First-principles data

We ran PET-MAD-S 1.6 (machine-learned potential) on MoP2 (molybdenum phosphide) in #36 (biaxial ε∥ = +2%, (100) plane) and found that its atomic volume is 15.2 Å3/atom.
We ran LDA on Nb3B4 (niobium boride) in #71 (biaxial ε∥ = -2.4%, (100) plane) and found that its atomic volume is 9.8 Å3/atom. When unstrained Nb3B4 (Immm) is measured, the volume is 10.97 Å³/atom (diffraction).